Calculated properties

Compound, Space group, Functional, Formation energy per atom [eV atom⁻¹], experimental value
Cs3Mg2Cl7, "I4/mmm, no. 139", HSE06, -2.09, -
NiTa4Te4, "Ibam, no. 72", r2SCAN+rVV10, -0.39, -
CsMnSb, "P6_3/mmc, no. 194", r2SCAN+rVV10, -0.35, -
Bi2PdO4, "P4/ncc, no. 130", r2SCAN+rVV10, -1.15, -
Zr4Pt3Be2Si3, "Pm, no. 6", r²SCAN, -0.99, -
Bi2S3, P21/m, r²SCAN, -0.38, "Bi2S3 (Pnma): formation enthalpy -143.1 kJ/mol, or -0.2966 eV/atom (298 K, tabulated standard enthalpy of formation)"
Hf2PS2, "P6_3/mmc, no. 194", r2SCAN+rVV10, -1.61, -
CsTaCl6, "R-3, no. 148", PBE, -1.63, "CsTaCl6 (phase not stated): formation enthalpy -1410 kJ/mol, or -1.8267 eV/atom (single crystal, 298 K)"
AgReN2, "P6_3/mmc, no. 194", r²SCAN, -0.05, -
NaNiO2, Pmmn, r2SCAN+rVV10, -1.44, -
Lu2YPt2, "P2_1/m, no. 11", r²SCAN, -1.12, -
HoCrTeO6, "P-31c, no. 163", r2SCAN+U, -2.42, -
Ba2FeRuO6, "R-3m, no. 166", r²SCAN, -2.18, -
Pb2ZrTiO6, P4mm, r2SCAN+rVV10, -2.68, -
Na2BaMnV2O8, "P-3, no. 147", r²SCAN, -2.64, -
YMg2B6, "Pmma, no. 51", r²SCAN, -0.37, -